DFT results

[DFT-r2SCAN] Sn3Si5GeC3 (space group Cm), +3% biaxial strain in the (001) plane, other dimensions held: softest optical mode frequency at q = 0 (negative if unstable) = 103.4 1/cm
[HISS] La3RuZn2 (space group P4/mmm), under biaxial strain of -2.4% in the (001) plane: softest optical mode frequency at q = 0 (negative if unstable) = 55.17 1/cm
[DFT-HSE06] Sb4S5Te (space group C2/m): formation energy = -0.15 eV per atom
[MS-PBEl] Sn2Cd2ZnTe5 (space group R3m) (remark: doubtful: it includes the strain energy of another functional's geometry): formation energy = -0.23 eV per atom
[BLYP] copper(II) oxide (CuO) (space group P42/mmc) (remark: without LO-TO splitting): highest-frequency Γ mode without LO–TO splitting = 507 1/cm [observed: CuO (monoclinic tenorite, C2/c): highest zone-centre phonon = 633.5 cm⁻¹ (powder, in situ Raman)]
[DFT-r2SCAN] SnCSi (space group P3m1): density = 4.982 g/cm³, average distance from each atom to its closest neighbor = 2.117 Å, a-axis lattice constant = 3.255 Å, c-axis lattice parameter = 11.54 Å, C-site bond length averaged over the 4 nearest neighbours = 2.072 Å
[DFT-PBEsol] ScCu2GaO4 (space group P-3m1): formation energy = -1.90 eV per atom
[DFT-HSE06] Hf3TaP4 (space group P3m1): DOS within ~0.2 eV of E_F = 0.277 states/eV per atom
[DFT-r2SCAN] β-lead(IV) oxide, +2.4% biaxial strain parallel to (100), zero out-of-plane strain (remark: without LO-TO splitting): highest-frequency Γ mode without LO–TO splitting = 586 1/cm [observed: unstrained PbO2 (P42/mnm): highest zone-centre phonon = 653 cm⁻¹ (Raman)]
[r2SCAN+rVV10] NiAsTe (space group P3m1): K_0 = 57 GPa
[DFT-PBEsol] V4MoC4 (space group I4/m): formation energy = -0.54 eV per atom
[r2SCAN-L] magnesium gallium selenide (MgGa2Se4) (space group P-42m): V/N = 25.2 Å³/atom